Simulation summary

Ti-Co-Au compound Ti₃Co₂Au₃ in #189, sheared by +2.25% between the [112̄0] and [0001] axes by LDA => theoretical energy gap 0.00 eV
calcium cobalt nickel germanide (CaCoNiGe₂) in #131 by r2SCAN => theoretical energy gap 0.00 eV
SbAs₃Te₆ in #11, (001) biaxial strain, ε = +2.4% by revTPSS => theoretical energy gap 0.35 eV
B₄NP₂As in #25, external pressure of 3 GPa by HSEsol => theoretical energy gap 0.00 eV
In₄Ga₂P₃As₃ in #115 by TPSSh => theoretical energy gap 0.88 eV
Ti₂Pt₃S₄Se₆ in #156 by LDA => theoretical energy gap 0.00 eV
Ta-Fe-Au compound Ta₃Fe₂Au in #123 by PBEsol => theoretical energy gap 0.00 eV
Al₂B₂P₃N in #156 by PBEsol => theoretical energy gap 0.00 eV
ZnCdHg4S2Se4 in Cm, +1.5% biaxial strain in the (100) plane by revPBE0 => theoretical energy gap 1.22 eV
GePb₆C₆Sn in #160 by PBEsol => theoretical energy gap 0.00 eV
scandium silver sulfide (ScAgS₂) in #156 by DD-RSH-CAM+SOC => theoretical energy gap 3.01 eV
Cs₂CoSeSF in #8, uniaxial [112̄0] strain of +1% by r2SCAN => theoretical energy gap 1.19 eV
SeBr₃ in #8, in the TeBr₃ lattice by r2SCAN+D3(BJ) => theoretical energy gap 1.46 eV
Ca-Au-Ga compound CaAuGa₆ in #123, external pressure of 5 GPa by vdW-DF3-opt2 => theoretical energy gap 0.00 eV
rubidium strontium tin sulfide (Rb₂SrSn₂S₄) in #12, +2% biaxial strain in (001), no Poisson relaxation by HSE06 => theoretical energy gap 1.40 eV
hafnium trisulfide in #11, [100] axis strained by +3%, remaining dimensions unchanged by rev-vdW-DF2 => theoretical energy gap 1.09 eV; vs measured: unstrained HfS3 (P21/m): band gap = 1.95 eV
RbTlCu₄Cl₄I₂ in #6 by DSH => theoretical energy gap 5.08 eV
VSn₂S₅Se in #156 by HSEsol => theoretical energy gap 0.00 eV
Y₂C₃N₆ in #12, uniaxial [010] strain of +2% by r2SCAN => theoretical energy gap 2.86 eV
Hf2ZrSe3Te3 in P3m1 by HSE06+D3(BJ) => theoretical energy gap 0.00 eV
HfFeRhIn in F-43m by r2SCAN => theoretical energy gap 0.00 eV
FeO in P63mc, on the lattice of CoO by LDA => theoretical energy gap 0.00 eV
RbTe in Pbam by HSE06 => theoretical energy gap 1.63 eV
scheelite-type calcium molybdate in #88, +2% biaxial strain in (001), no Poisson relaxation by HSE06@PBE => theoretical energy gap 5.24 eV; vs measured: unstrained CaMoO4 (I41/a): band gap = 3.87 eV (powder, optical band gap)
molybdenum platinum boride (MoPtB₂) in #62, in the MoNiB₂ lattice by SG4 => theoretical energy gap 0.00 eV
Ba₂Pt₂Au₂BiAsSb₂ in #6 by TPSS => theoretical energy gap 0.00 eV
InSe in C2/m, -2% uniaxial strain along [100] by HSE06+D3 => theoretical energy gap 1.79 eV; vs measured: unstrained InSe (phase not stated): band gap = 1.32 eV (0 K)
indium aluminum selenide (In₂AlSe₄) in #112 by r2SCAN => theoretical energy gap 0.00 eV
C₁₈H₄F₄N₄S₄ in #2, external pressure of 3 GPa by HISS => theoretical energy gap 1.87 eV
ZrTiSe2Te2 in P3m1, at 1.5 GPa by HSE06+D3(BJ) => theoretical energy gap 0.00 eV
A15 niobium-tin by HISS => theoretical energy gap 0.00 eV; vs measured: band gap = 0 eV (A15, a metal, no gap)
Mo-Pt-Ga compound MoPtGa in #65, in the MoPtAl lattice by r2SCAN => theoretical energy gap 0.00 eV